B2 MgAu (Pm-3m); AM05; volume: 17.3 Å3/atom [experiment: volume = 17.48 Å³/atom (diffraction)]
TaOSe (Cmmm, orthorhombic); MACE-MPA-0 (machine-learned potential); volume: 16.8 Å3/atom
ordered ZnS0.5Se0.5 (P3m1, trigonal); RPBE; volume: 22.7 Å3/atom
BiSbI6 (R3, rhombohedral); PBE+D3(BJ); volume: 41.3 Å3/atom
ordered W0.25Mo0.75N (P2/m, monoclinic), +2% [010] uniaxial strain; PET-MAD-S 1.6 (machine-learned potential); volume: 10.1 Å3/atom
LiMnSeTe (Cm, monoclinic), +3% [100] uniaxial strain; PBEsol; volume: 24.2 Å3/atom
BaSrBi (Imm2, orthorhombic); AM05; volume: 41.0 Å3/atom
NiAs-type RhBi; PET-OMat-S (machine-learned potential); volume: 21.6 Å3/atom [experiment: volume = 20.55 Å³/atom (diffraction)]
CSi3 (C2, monoclinic); GFN1-xTB (tight binding); volume: 16.2 Å3/atom
cubic perovskite LaAlO3, +2% [001] uniaxial strain; PET-OMat-S (machine-learned potential); volume: 11.2 Å3/atom [experiment: unstrained LaAlO3 (Pm-3m): volume = 11.08 Å³/atom (diffraction)]
TaAs (I41md); PBEsol; volume: 17.1 Å3/atom
MgCdAlGa3O8 (R3m); SevenNet-l3i5 (machine-learned potential); volume: 11.1 Å3/atom
ordered SrHf0.5Ti0.5O3 (P4/mmm, tetragonal); LDA; volume: 12.5 Å3/atom
NbVW2 (C2/m, monoclinic); SevenNet-l3i5 (machine-learned potential); volume: 15.9 Å3/atom
WPdSi (I4mm); PBE; volume: 14.5 Å3/atom
GaAlO3 (R3m, rhombohedral); r2SCAN; volume: 9.5 Å3/atom